Computed values

crystal	space group	system	theory	remark	result	experiment
CoPt3	Pm-3m	-	optB88-vdW	-	net moment 0.69 μB/atom	saturation moment per atom = 0.61 μB
ordered Sn0.1Ge0.1Si0.8	Imm2, no. 44	uniaxial ε_[001] = +2%, ε⊥ = 0	PBEsol	-	theoretical band gap 0.21 eV	-
Li3CrH6	C2/m, no. 12	-	GAM	doubtful	hole mass (harmonic mean over directions) 4.373 m_e	-
C4H12Cl2CoN20	P4nc	at 4 GPa	DD-RSH-CAM	-	net moment 0.03 μB/atom	-